DFT results

| crystal | space group | system | functional | remark | result | observed |
|---|---|---|---|---|---|---|
| trigonal Al4 As2 P1 Sb1 | No. 156 | constrained to the Ga4PAs2Sb lattice | PET-MAD-S 1.6 (machine-learned potential) | without LO-TO splitting | highest optical phonon frequency at Γ 433 cm^-1 | - |
| orthorhombic Al2 Ga1 N3 | No. 71 | under biaxial strain of +2% in the (001) plane, other dimensions fixed | HSE06@PBE | - | calculated VBM–CBM gap 3.45 eV | Al2 Ga1 N3 (alloy, P63mc): band gap = 4.87 eV (film, optical transmittance and reflectance) |
| orthorhombic Cu1 Ga1 O2 | No. 33 | - | DFT-LDA | doubtful: the gap is so narrow that the bands may be crossed or inverted | calculated lowest direct band-gap energy E_dir 0.034 eV | band gap = 1.47 eV (powder, diffuse reflectance absorption edge) |
| trigonal C6 Pb1 Si5 | No. 156 | -2.4% isotropic strain within the (0001) plane | DFT (PBE) | - | energy relative to the unstrained structure 20.77 meV per atom; mean biaxial stress (tension positive) -12.31 GPa | - |
| perovskite-type LaRh3B | - | [001] axis strained uniaxially by +0.75% | revPBE | - | density of electronic states g(E) within roughly 0.2 eV on either side of the Fermi level 0.783 states/eV per atom; energy relative to the unstrained structure 0.603 meV per atom; σ_uniaxial (tensile > 0) 1.575 GPa | - |
| orthorhombic Cs2 S2 Zn1 | No. 72 | +3% isotropic strain within the (001) plane | DFT-LDA | - | energy relative to the unstrained structure 7.586 meV per atom; mean biaxial stress (tension positive) 1.354 GPa | - |
| scheelite-type NaO4I | I41/a | - | DFT (PBE) | - | frequency of the lowest Γ-point optical mode (negative values denote imaginary frequencies) 83.43 cm^-1; mean electronic dielectric constant ε∞ 3.115; directionally averaged long-wavelength refractive index 1.765 | refractive index = 1.705 (powder, at 589 nm, in the basal plane, grain immersion in white light) |
| hexagonal Cd1 S1 | No. 186 | constrained to the CdSe lattice | MACE-MPA-0 (machine-learned potential) | - | compression modulus 25 GPa | unstrained Cd1 S1 (wurtzite, P63mc): bulk modulus = 62.7 GPa |
| trigonal Mg1 O2 Zn1 | No. 156 | -4.5% isotropic strain within the (0001) plane | GW (G0W0 from PBE) | - | calculated VBM–CBM gap 3.55 eV | Mg1 O2 Zn1 (alloy, P63mc): band gap = 4.5 eV (film) |
| zinc-blende SiC | - | -1.5% uniaxial deformation along [001], cell otherwise fixed | DFT (PBE) | without LO-TO splitting | highest optical phonon frequency at Γ 789 cm^-1 | unstrained SiC (3C (zinc blende), F-43m): highest zone-centre phonon = 797.5 cm⁻¹ (292 K, FTIR reflectance) |
| monoclinic H4 K1 N2 Rb1 | No. 6 | [100] axis strained uniaxially by +1.5% | DFT-LDA | - | first-shell K bond distance (max.) 3.047 Å; avg. transverse strain εT -0.440 % | - |
| hexagonal Li1 Mg7 | No. 187 | +0.5% isotropic strain within the (0001) plane | MEAM (force field) | without LO-TO splitting | highest optical phonon frequency at Γ 245 cm^-1 | - |